When BaSrCa₄P₂Bi₂ (space group P4mm) (P4mm order with 100% unlike pairs) is calculated with HSE, the volume is 37 Å³/atom. When LiHTe (space group Pmc2₁) is calculated with MACE-MPA-0 (machine-learned potential), the volume is 23 Å³/atom. When AuSi₄As₂ (space group C2/m) is calculated with GGA-PBEsol, the volume is 19 Å³/atom. When Pd₄CoNiIn₆ (space group I4/mmm) is calculated with HSEsol, the volume is 16 Å³/atom. We ran HSE on Tl₃WO₃F₃ (space group R3) (at 2 GPa) and found that its volume is 18 Å³/atom. We ran r²SCAN on Nb₂TaVGe₂ (space group Immm) and found that its volume is 16 Å³/atom. When Ca2ScAuS6 (space group Fm-3m) is calculated with BEEF-vdW, the volume is 23 Å³/atom. When CoNiC2 (space group Pm) is calculated with GGA-PBEsol, the volume is 8 Å³/atom. When Cd₃HgSe₄ (space group R3m) is calculated with r²SCAN, the volume is 29 Å³/atom. When NiAs-type PtSb is calculated with GGA-PBEsol, the volume is 21 Å³/atom. In the lab, it shows a volume of 20.10 Å³/atom (diffraction). We ran LDA on CaB₂F₈ (space group P-3m1) (+1.6% biaxial strain in the (0001) plane) and found that its volume is 11 Å³/atom. Experiment gives unstrained CaB2F8 (Pbca) a volume of 12.56 Å³/atom (diffraction). When ThSi2-type YSi₂ (space group I4₁/amd) (+0.5% biaxial strain in the (110) plane) is calculated with r²SCAN, the volume is 19 Å³/atom. Experiment gives unstrained YSi2 (P6/mmm) a volume of 17.71 Å³/atom (diffraction). When C20Br14N4 (space group P-1) (at 3 GPa) is calculated with HSE06+D3, the volume is 17 Å³/atom. When Sc₄S₃ (space group R-3m) is calculated with rev-vdW-DF2, the volume is 19 Å³/atom. When B2 PuSe is calculated with LDA, the volume is 21 Å³/atom. Experimentally, PuSe (Fm-3m) has a volume of 24.05 Å³/atom (diffraction). We ran GGA-PBEsol on Hf₅C₄O (space group R-3m) and found that its volume is 12 Å³/atom. We ran PET-OMat-S (machine-learned potential) on LaY3Co2In2 (space group Cm) (-1% biaxial strain in the (001) plane) and found that its volume is 25 Å³/atom. We ran rev-vdW-DF2 on HfS₃ (space group P2₁/m) (-3% uniaxial strain along [100]) and found that its volume is 20 Å³/atom. We ran EAM (force field) on MoCo₂Ni (space group I4/mmm) (remark: doubtful: it relaxed to a cell whose proportions differ from the given one's by over 8%) and found that its volume is 12 Å³/atom. When Ti2MoPd (space group P4/mmm) is calculated with MS1, the volume is 16 Å³/atom. When Al₄Ta₃NbO₁₆ (space group C2) is calculated with r²SCAN, the volume is 10 Å³/atom. We ran GGA-PBEsol on AsSbSTe₂ (space group Cm) and found that its volume is 27 Å³/atom. We ran r2SCAN+D3(BJ) on Hf₃TiS₄Se₄ (space group P-3m1) and found that its volume is 23 Å³/atom. When CaScSb₂ (space group I4/mmm) (+2.4% biaxial strain in the (001) plane) is calculated with r2SCAN+rVV10, the volume is 29 Å³/atom.